Volume: calculated and measured

double perovskite Cs2NaYBr6: calculated: DFT-HSE06 37.42 Å³/atom; DFT-PBEsol 35.37 Å³/atom; DFT-PBE 37.99 Å³/atom | expt.: 36.12 Å³/atom (diffraction)
C16H10O10Zn2 (P-1): calculated: r2SCAN+rVV10 9.58 Å³/atom | expt.: 10.15 Å³/atom (296 K, diffraction)
ThSb2 (P4/nmm): calculated: DFT-r2SCAN 29.84 Å³/atom; DFT-PBEsol 28.55 Å³/atom; DFT-PBE 29.82 Å³/atom | expt.: 28.97 Å³/atom (diffraction)
Ca3Cu3(PO4)4 (P21/c): calculated: DFT-r2SCAN 12.23 Å³/atom; r2SCAN+U 12.26 Å³/atom | expt.: 12.26 Å³/atom (diffraction)
CeAl2 (Fd-3m): calculated: PBE0 21.89 Å³/atom; DFT-PBE 21.01 Å³/atom; DFT-r2SCAN 21.25 Å³/atom | expt.: 21.74 Å³/atom (diffraction)
C4H6Cl4N2Te (P-1): calculated: r2SCAN+rVV10 15.47 Å³/atom | expt.: 16.34 Å³/atom (123 K, diffraction)
Rb2TeCl6 (Fm-3m): calculated: DFT-r2SCAN 30.44 Å³/atom; DFT-PBEsol 29.78 Å³/atom; DFT (LDA) 26.61 Å³/atom | expt.: 29.66 Å³/atom (diffraction)
NdP5O14 (P21/c): calculated: DFT-r2SCAN 12.97 Å³/atom | expt.: 12.78 Å³/atom (210 K, diffraction); 12.83 Å³/atom (290 K, diffraction)